r2SCAN run on Sc5Sb4Se in R-3m finished: density = 5.38 g/cm³, energy above competing phases = 15 meV/atom, cohesive energy = 4.54 eV/atom, states at Fermi level = 0.25 per eV per atom
r2SCAN, against HSE06's band edges run on CdCu2S2Se2Sn in #5, Ge interstitial defect finished: defect's donor level, below the conduction-band bottom = 0.26 eV, defect's deepest level, from the nearer band edge = 0.26 eV
r2SCAN+U run on triclinic cobalt metavanadate finished: volume = 11.1 Å³/atom; vs observed: volume = 11.04 Å³/atom (diffraction)
a hydrogen-like model (on r2SCAN+rVV10's band mass) run on Bi2PbSe4 in #166, Br at the Se position (remark: a hydrogen-like estimate) finished: defect's deepest level by HSE06, from the nearer band edge = 0.00 eV, Br's donor level below the conduction-band bottom, by HSE06 = 0.00 eV
r2SCAN run on Er3InN(210) slab in #221 finished: work function = 3.36 eV
r2SCAN+rVV10 run on K16Si8TeSe7S16 in Cm finished: density = 2.50 g/cm³, energy above competing phases = 7 meV/atom, cohesive energy = 3.81 eV/atom
r2SCAN run on Bi12MnIn3O28 in P1, (010) surface finished: surface energy = 0.68 J/m2
HSE06 run on rubidium tetrathiophosphate in #62 finished: calculated band gap = 4.08 eV
the study of a defect (r2SCAN+rVV10, against HSE06's band edges) run on Se2TeZn3 in #9, Si at the Se position finished: defect's formation energy in mid-gap, under the growth that favours it = 2.15 eV, defect's formation energy in mid-gap on its cheapest site, under the growth that favours it = 2.15 eV
RPBE run on Ag4Cu3(107) slab in #139 finished: surface energy = 0.74 J/m2
r2SCAN run on CrSiZr(101) slab in #62 finished: work function = 3.60 eV
HSE06 run on Sm3TmO6 in Ia-3 finished: density = 7.57 g/cm³, energy above competing phases = 10 meV/atom
r2SCAN, against HSE06's band edges run on polar orthorhombic zirconium dioxide, Mn at the Zr position finished: defect's donor level, below the conduction-band bottom = 4.60 eV, defect's acceptor level, above the valence-band top = 2.30 eV
the study of a defect (r2SCAN, against HSE06's band edges) run on tetragonal silicon disulfide, Cr at the Si position finished: defect's formation energy in mid-gap, under the growth that favours it = 1.38 eV
r2SCAN run on Ru2ScSi in #225 finished: calculated band gap = 0.00 eV
r2SCAN+rVV10 run on Ag2HgS2SnTe2 in #1 finished: density = 6.24 g/cm³, energy above competing phases = 61 meV/atom, cohesive energy = 2.92 eV/atom
r2SCAN run on Mg16Ti7SiO32 in C2, (001) surface (remark: may be polar) finished: surface energy = 1.94 J/m2
HSE06 run on AuPS4 in P-1 finished: calculated band gap = 1.87 eV
the study of adsorption in BEEF-vdW (on RPBE's structures) run on Hf4N4Ta(001) slab in #87 finished: spread of the adsorption energy of O over BEEF-vdW's ensemble = 0.43 eV
r2SCAN run on Zr2NiAs2 in P63/mmc finished: energy of formation = -1.14 eV/atom
r2SCAN run on Al2LiMgPt2(10-11) slab in #164 finished: work function = 3.68 eV
r2SCAN+rVV10 run on RbSbSe2 in #2 finished: density = 4.65 g/cm³, energy above competing phases = -22 meV/atom, cohesive energy = 3.06 eV/atom
r2SCANh run on CoNaO6SmW in #4 (remark: 4f levels left out) finished: band gap by r2SCANh = 2.76 eV, excess of the least direct gap over the band gap by r2SCANh = 0.03 eV
B3LYP run on AlO24Pb7Ti8 in #8 finished: density = 6.38 g/cm³, energy above competing phases = 69 meV/atom